Task: estimate the r2SCAN meta-GGA result for cubic IrIn2 in Fm-3m.
Answer: lattice constant a 6.360 Å, density 10.89 g/cm³ and mean distance to the nearest neighbour 2.754 Å

Task: estimate the r2SCAN meta-GGA result for orthorhombic ordered W0.25Mo0.75 in Immm.
Answer: lattice constant a 4.460 Å, lattice constant b 4.466 Å, lattice constant c 6.309 Å, density 12.46 g/cm³, mean distance to the nearest neighbour 2.731 Å and mean distance from Mo to its 8 nearest neighbours 2.733 Å

Task: estimate the r2SCAN meta-GGA result for rhombohedral ordered In0.125Ga0.5Al0.375Sb in R3m.
Answer: lattice constant a 4.387 Å, lattice constant c 85.94 Å, density 5.038 g/cm³ and mean distance to the nearest neighbour 2.670 Å

Task: estimate the HSE06 hybrid DFT result for trigonal Ba3OS2 in P-3m1 (ε_[1-100] = +2.4%, uniaxial).
Answer: lattice constant a 4.367 Å, lattice constant c 10.62 Å, density 4.745 g/cm³, mean distance to the nearest neighbour 2.992 Å, shortest distance from S to its first shell of neighbours 3.143 Å and longest distance from S to its first shell of neighbours 3.165 Å

Task: estimate the r2SCAN meta-GGA result for rhombohedral ordered Ga0.625Al0.375Sb in R3m.
Answer: lattice constant a 4.351 Å, lattice constant c 85.13 Å, density 5.010 g/cm³ and mean distance to the nearest neighbour 2.660 Å

Task: estimate the HSE06 hybrid DFT result for trigonal InGaBP3 in P3m1 (under biaxial strain of -1% in the (0001) plane).
Answer: lattice constant a 3.705 Å, lattice constant c 9.426 Å, density 4.272 g/cm³, mean distance to the nearest neighbour 2.193 Å, shortest distance from In to its first shell of neighbours 2.429 Å and longest distance from In to its first shell of neighbours 2.506 Å

Q: What does r2SCAN meta-GGA give for rhombohedral ordered In0.6Ga0.4As0.2Sb0.8 in R3m (ε_[0001] = -0.75%, uniaxial)?
A: The lattice constant a is 4.463 Å, the lattice constant c is 54.22 Å, the density is 5.570 g/cm³, the mean distance to the nearest neighbour is 2.664 Å, the shortest distance from In to its first shell of neighbours is 2.700 Å and the longest distance from In to its first shell of neighbours is 2.835 Å.

Q: What does r2SCAN meta-GGA give for wolframite indium orthotantalate in P2/c (ε_[010] = -0.5%, uniaxial)?
A: The lattice constant a is 4.854 Å, the lattice constant b is 5.770 Å, the lattice constant c is 5.172 Å, the density is 8.249 g/cm³, the mean distance to the nearest neighbour is 1.962 Å and the shortest distance from Ta to its first shell of neighbours is 1.891 Å.
Measurements on InTaO4 (wolframite, P2/c) find a = 4.826, b = 5.775, c = 5.155 Å (powder XRD, on the paper's own axes).